Computed values

Th₃P₂N₂ (R3̄m) was studied in r2SCAN, where its direction-averaged CLTE at 300 K (full QHA with r2SCAN) equals 6.7 10⁻⁶/K and its absolute ratio of negative- to positive-Grüneisen mode contributions to thermal expansion at 300 K, calculated with r²SCAN equals 0.00 %.
Within r2SCAN, Co₆Mg₂C (Fm3̄m) is found to have a bulk elastic modulus of 143 GPa.
Within HSE06, ZnNa₂H₂O (Cmc2₁) is found to have a computed min. direct gap of 4.43 eV.
CrHo₂O₅ (Pnma) was studied in r²SCAN+U (remark: 4f moments left out), where its energy by which FM order is favored over the best competing order equals -1 meV per magnetic atom.
SnCa₂S₄ (Fd3̄m) was studied in r²SCAN+rVV10, where its computed E_gap equals 0.82 eV. In experiments on SnCa2S4 (orthorhombic), the band gap is 2.32 eV.
Rb2CuPd2S4 (Pm) was studied in r²SCAN+rVV10, where its bulk elastic modulus equals 30 GPa.
SnSi5 (P3m1) was studied in r2SCAN, where its E_f equals 0.05 eV/atom.
Within r2SCAN, TaZnN₂ (Pmmn) is found to have an E_f of -0.67 eV/atom.
Within r2SCAN, Ba2LaSc2AlO8 (Pmc21) is found to have a mass density of 5.47 g/cc, an E_hull (compound itself excluded from the hull) of 24 meV atom⁻¹ and a cohesive energy Ec of 6.53 eV/atom.
chromium antimony trisulfide (Pnma) was studied in r2SCAN, where its max. atomic moment equals 2.76 Bohr magnetons, its magnetic polarization J equals 0.33 T and its energy by which FM order is favored over the best competing order equals 1 meV per magnetic atom. In experiments on it, the ordered moment is 2.37 μB (for Cr, neutron powder diffraction).
AlAgSiS₄ (I4̄) was studied in r2SCAN, where its bulk elastic modulus equals 44 GPa.
Within r²SCAN+U, AlFe₂O₄ (Imma) is found to have a shear modulus of elasticity of 86 GPa and a Young modulus of 225 GPa.
Within r²SCAN+rVV10, MoY₂O₇ (P2₁2₁2) is found to have a mass density of 4.85 g/cc, an E_hull (compound itself excluded from the hull) of 53 meV atom⁻¹ and a cohesive energy Ec of 6.35 eV/atom.
TiO₄C (Pbca) was studied in r²SCAN+rVV10, where its computed E_gap equals 2.98 eV.
Within r2SCAN, a (104)-oriented cobalt monosilicide surface (P2₁/c) (NSP calculation) is found to have a work function φ of 4.86 eV. In experiments on CoSi (P213), the work function is 4.87 eV (polycrystal).
RbNaN₂O₆ (Pc) (start: r²SCAN) was studied in GW (G0W0@r²SCAN), where its computed E_gap equals 7.88 eV.
SnNi₂O₄ (Fd3̄m) was studied in HSE06, where its computed min. direct gap equals 2.21 eV.
TiGaIn₃Fe₆MnO₁₈ (P312) was studied in r²SCAN+U, where its shear modulus of elasticity equals 68 GPa and its Young modulus equals 181 GPa.
dititanium carbide (P4₂/mnm) was studied in r2SCAN, where its mass density equals 4.54 g/cc, its cohesive energy Ec equals 6.39 eV/atom and its DOS at EF equals 0.624 per eV per atom.
RuSr₂IO₆ (R3̄) was studied in r²SCAN+rVV10 (remark: the magnetic order is undecided), where its total magnetic moment per atom equals 0.10 μ_B/atom.
Within r2SCAN, MgSc₃Si (Cmce) is found to have an E_f of -0.34 eV/atom.
RuCu₅O₄ (P1̄) was studied in r2SCAN, where its mass density equals 7.14 g/cc, its E_hull (compound itself excluded from the hull) equals 69 meV atom⁻¹, its cohesive energy Ec equals 4.31 eV/atom and its DOS at EF equals 0.21 per eV per atom.
Sn₁₄Ru₆Fe (Im3̄m) was studied in r2SCAN, where its mass density equals 9.17 g/cc, its E_hull (compound itself excluded from the hull) equals 83 meV atom⁻¹, its cohesive energy Ec equals 4.27 eV/atom and its DOS at EF equals 0.28 per eV per atom.
Within r²SCAN+rVV10, Nb₂CrSe₄ (C2/m) is found to have a max. atomic moment of 3.23 Bohr magnetons, a magnetic polarization J of 0.00 T, an abs(P(EF)) of 0.00 % and an energy by which FM order is favored over the best competing order of -11 meV per magnetic atom.